HSE06 run on Föppl-structure LiO, Li-site Cu (site 2 of 2), 25% Cu finished: theoretical widest gap near the Fermi level = 2.559 eV, theoretical gap between filled and empty levels = 0.807 eV, net spin moment of the cell = 2 μB, largest spin moment on one atom = 0.837 μB [measured: undoped LiO (P63/mmc): optical gap 3.0 eV (powder, 295 K, UV/Vis diffuse reflectance)]